La2O2PPd2Sb (space group P4mm) / SevenNet-0 (machine-learned potential) (remark: doubtful: it relaxed to a cell whose proportions differ from the given one's by over 8%) / B_0: 85 GPa
BaGe2Zn2 (space group Fmmm) / DFT (PBEsol) (remark: doubtful: it relaxed to a cell whose proportions differ from the given one's by over 8%) / phonon-limited in-plane resistivity ρ_ab at 300 K: 34.45 uOhm cm / phonon-limited electrical resistivity ρ_c at 300 K: 53.35 uOhm cm / electron-phonon coupling constant λ: 0.392 / electronic mean free path ℓ at 300 K: 8.543 nm
MgInSc2Ni (space group Cmcm) / r2SCAN meta-GGA / volume: 19.7 Å^3/atom
SeTe5Ti2 (space group Pm) / rVV10 / B_0: 37 GPa
CuKS (space group P63/mmc) / r2SCAN meta-GGA / volume: 21.5 Å^3/atom
Mg2O4Ti (space group C2/m) / HSE06+BSE / lowest direct exciton binding energy: 1.025 eV / E_opt (first bright exciton): 3.618 eV / refractive index at 589 nm including excitonic effects: 2.119 [expt.: Mg2O4Ti (cubic, Fd-3m): refractive index 1.959 (at 589 nm)]
LaNi2P2 (space group I4/mmm), pressure: 5 GPa / optB88-vdW / volume: 15.3 Å^3/atom [expt.: LaNi2P2 (I4/mmm) at ambient pressure: volume 15.47 Å³/atom (diffraction)]
Al4CuInO8 (space group F-43m) / BEEF-vdW (remark: doubtful: it includes the strain energy of another functional's geometry) / E_form: -2.45 eV/atom
AsGe2PRu4Sr2 (space group Amm2), under biaxial strain of +2% in the (100) plane / DFT (PBEsol) (remark: doubtful) / density of states within about 0.2 eV of the Fermi energy: 0.452 states/eV per atom
CuGe2As3 (space group Imm2) / vdW-DF2 / E_form: -0.04 eV/atom
O4Zn2Zr (space group Imma) / DFT (PBEsol) / calculated energy gap: 2.10 eV
LiS5Se3 (space group P1) / HSEsol (remark: doubtful: it includes the strain energy of another functional's geometry) / excess enthalpy over a mechanical mixture of C2/m LiSe8 and C2/m LiS8: 16.90 meV/atom
AsBa2LuO6 (space group Fm-3m) / DFT (PBEsol) / lowest Γ-point phonon frequency excluding acoustic modes (imaginary reported as negative): 122.2 cm⁻¹ / average high-frequency dielectric constant: 4.621 / directionally averaged long-wavelength refractive index: 2.150 / optical anisotropy Δn (n_e − n_o): 0.000
Li3S3ScTe3Y2 (space group P31m) / PET-MAD-S 1.6 (machine-learned potential) / B_0: 41 GPa
HgZn4STe4 (space group I-4) / PBE0-1/3 / lowest Γ-point phonon frequency excluding acoustic modes (imaginary reported as negative): 47.96 cm⁻¹
CsCuS (space group Cmcm), +2.4% uniaxial strain along [010], other dimensions held / HSE06 hybrid DFT / calculated energy gap: 2.72 eV